Q: What does HSE06 hybrid DFT give for Rb2PdF6 [Fm-3m]?
A: The mean atomic volume is 18 Å3/atom.
In the lab, it shows a volume of 17.48 Å³/atom (diffraction).

Task: estimate the r2SCAN meta-GGA result for LaYSc₂O₆ [#26].
Answer: mean atomic volume 13 Å3/atom